Calculated properties

As measured, SnO2 (P42/mnm) has a band gap of 3.5 eV (approximate). HSE06@PBE gives SnO2 (P3121) a theoretical direct gap Eg,dir of 3.446 eV. GW (G0W0@PBE) predicts that orthorhombic InAlPAs (Pmm2, #25) (+2.4% (001) biaxial strain, out-of-plane dimension fixed) has a theoretical direct gap Eg,dir of 1.184 eV. r2SCAN gives tetragonal Cu2ZnGeTe4 (I-4, #82) (-1.6% isotropic strain within the (001) plane) (remark: doubtful: the gap is so narrow that the bands may be crossed or inverted) a theoretical direct gap Eg,dir of 0.188 eV. AM05 gives Mg2ScNbO6 (P4/mmm) a theoretical direct gap Eg,dir of 1.791 eV. LDA (VWN) gives a free-standing 2D crystal of MoS2 (molybdenum disulfide) a theoretical direct gap Eg,dir of 1.680 eV. r2SCAN+SOC gives orthorhombic SnWO5 (Pmc21, #26) (+2% [001] uniaxial strain) a theoretical direct gap Eg,dir of 1.956 eV. PBE0 gives trigonal ScGe2SbSe5 (P3m1, #156) a theoretical direct gap Eg,dir of 1.572 eV. Experimentally, unstrained Ge2SSe (alloy, Pnma) has a smallest direct gap of 1.38 eV (polarised absorption and photoreflectance). HSE06@PBE predicts that Ge2SSe (P21/m) (+3.6% biaxial strain in the (001) plane, other dimensions held) has a theoretical direct gap Eg,dir of 1.767 eV. HSE06@PBE gives orthorhombic Hf2GeSiO8 (Cmm2, #35) a theoretical direct gap Eg,dir of 4.392 eV. In experiments on Li3PO4 (Pnma), the optical gap is 8.37 eV (single crystal, 78 K, optical absorption edge at K = 100 cm-1). TPSS predicts that beta-lithium phosphate has a theoretical direct gap Eg,dir of 6.431 eV. LDA predicts that orthorhombic H2Cd2SiO5 (Imm2, #44) has a theoretical direct gap Eg,dir of 2.204 eV. Experimentally, unstrained Ta2O5 (Amm2) has a band gap of 4.0 eV (powder, diffuse reflectance). PBEsol gives orthorhombic Ta2O5 (tantalum pentoxide) (Pmm2, #25) (+3% [100]/[001] shear strain) a theoretical direct gap Eg,dir of 2.617 eV.